Calculated properties

| Formula | System | Theory | Result | measured |
|---|---|---|---|---|
| MoSi2-type Au2Al(001) | 17.4 Å film | LDA | density of states within about 0.2 eV of the Fermi level 0.268 states/eV per atom | - |
| calcite-type InBO3 | Si substitutional on B (SiB), 12.5% Si | r2SCAN | calculated widest gap near the Fermi level 2.990 eV; calculated gap between filled and empty levels 0.000 eV | undoped InBO3 (R-3c): band gap 5.4 eV (powder) |